DFT results

Zr5C2N3 (R-3m), -0.75% biaxial strain in the (0001) plane
functional: PBEsol
computed band gap: 0.00 eV

Fe3PO4F3 (R3, no. 146)
functional: PBE+U
lattice constant a: 12.66 Å
lattice constant c: 4.156 Å

TlAlTe2 (I4/mcm, no. 140)
functional: PBEsol
computed smallest direct gap: 0.405 eV

HgMnS2 (P3m1, no. 156)
functional: HSE03
remark: not the ground state
net moment: 1.25 μB/atom

PbF2 (Fm-3m, no. 225)
functional: r2SCAN+rVV10
volume: 17.1 Å³/atom
measured: volume = 17.38 Å³/atom (diffraction)

Ga6AlAs6Sb (Cm), +1.6% biaxial strain in the (001) plane, other dimensions held
functional: PET-OMat-S (machine-learned potential)
energy relative to the unstrained cell: 5.252 meV/atom
mean in-plane stress, positive in tension: 2.052 GPa

AlB5As6 (Amm2, no. 38)
functional: GFN1-xTB (tight binding)
remark: doubtful: it relaxed to a cell whose proportions differ from the given one's by over 8%
lowest optical phonon at the zone centre (negative if imaginary): -272.5 cm⁻¹

Co3Pd2Si10 (C2/m, no. 12)
functional: MACE-MPA-0 (machine-learned potential)
bulk modulus: 173 GPa

Ba2TiNbO6 (P4/mmm, no. 123)
functional: PBE
volume: 13.6 Å³/atom

NbTiN2 (P4/mmm, no. 123), under biaxial strain of -1% in the (100) plane
functional: rev-vdW-DF2
density of states within about 0.2 eV of the Fermi level: 0.455 states/eV per atom
mean Fermi velocity: 7.793 10⁵ m/s
energy relative to the unstrained cell: 3.883 meV/atom
mean in-plane stress, positive in tension: -5.973 GPa

AlN (F-43m)
functional: rSCAN
energy relative to the wurtzite structure: 24.29 meV/atom

Mo3ReS8 (P-6m2, no. 187)
functional: rev-vdW-DF2
density of states within about 0.4 eV of the Fermi level: 0.267 states/eV per atom

LiYPCl (R3m, no. 160), under biaxial strain of +2.25% in the (0001) plane
functional: PBE+D3(BJ)
lattice constant a: 4.034 Å
lattice constant c: 18.61 Å
density: 3.083 g/cm³
mean distance to the nearest neighbour: 2.673 Å
shortest distance from Li to its first shell of neighbours: 2.554 Å
longest distance from Li to its first shell of neighbours: 2.554 Å

TiSnSe4, 2D form
functional: PW91
density of states within about 0.2 eV of the Fermi level: 0.203 states/eV per atom

TaC (P63mc, no. 186)
functional: PBE
remark: doubtful: it includes the strain energy of another functional's geometry
energy of formation: -0.09 eV/atom
measured: TaC (fcc, Fm-3m): formation enthalpy = -150.7 kJ/mol (298 K)

NaCl-type SrSe
functional: PBE
remark: without LO-TO splitting
top optical phonon: 128 cm-1
measured: zone-centre TO phonon = 141 cm⁻¹

ordered Mg0.75Zn0.25O (Pm-3m, no. 221), at p = 15 GPa
functional: PBEsol
remark: without LO-TO splitting
top optical phonon: 576 cm-1

hcp Cd, under biaxial strain of -1% in the (0001) plane
functional: PBE
strain normal to the (0001) plane: 0.508 %

PdSeO4 (C2/c, no. 15)
functional: PBEsol
computed smallest direct gap: 1.440 eV

MoP (P-6m2)
functional: vdW-DF-cx
density of states within about 0.2 eV of the Fermi level: 0.389 states/eV per atom
mean Fermi velocity: 6.213 10⁵ m/s

ScIn2P2As (P-6m2, no. 187), at p = 4.5 GPa
functional: optB88-vdW
density of states within about 0.2 eV of the Fermi level: 0.235 states/eV per atom

SrLuCuS3 (Cmcm)
functional: PBE
hole mass (harmonic mean over directions): 0.622 m_e

C40 TaSi2 (P6422)
functional: WC
density of states within about 0.2 eV of the Fermi level: 0.339 states/eV per atom

Ni2OSBr2 (Pmm2, no. 25)
functional: rev-vdW-DF2
longest distance from Br to its first shell of neighbours: 2.421 Å

Ti (Fm-3m)
functional: revTPSS
density of states within about 0.2 eV of the Fermi level: 1.623 states/eV per atom
mean Fermi velocity: 3.506 10⁵ m/s
shear modulus (Hill average): 42.32 GPa
Young's modulus (Hill average): 113.3 GPa
elastic constant C11: 145.4 GPa
elastic constant C12: 102.5 GPa
measured: Ti (hcp, P63/mmc): Young's modulus = 110 GPa; Ti (α (hcp), P63/mmc): shear modulus = 45.6 GPa (293 K)

rock-salt ScSb
functional: LDA
remark: without LO-TO splitting
top optical phonon: 228 cm-1

MgCd5S3Se3 (P3m1)
functional: PET-OMAD-S (machine-learned potential)
remark: without LO-TO splitting
top optical phonon: 350 cm-1

2H-YCuO2 (P63/mmc, no. 194), at p = 9 GPa
functional: PBE
remark: without LO-TO splitting
top optical phonon: 758 cm-1

MgCd2Te3 (P3m1), +1% biaxial strain in the (0001) plane
functional: PET-OMat-S+D3(BJ) (machine-learned potential)
energy relative to the unstrained cell: 1.314 meV/atom
mean in-plane stress, positive in tension: 0.617 GPa

Zn3Bi2 (Pn-3m)
functional: PBEsol
volume: 26.9 Å³/atom

Ge3N4 (I-43d)
functional: r2SCAN
computed band gap: 2.46 eV

RbAgF3 (Pm-3m, no. 221), under uniaxial strain of -0.5% in the [111] direction
functional: r2SCAN
density of states within about 0.2 eV of the Fermi level: 0.282 states/eV per atom
energy relative to the unstrained cell: 0.057 meV/atom
uniaxial stress, positive in tension: -0.230 GPa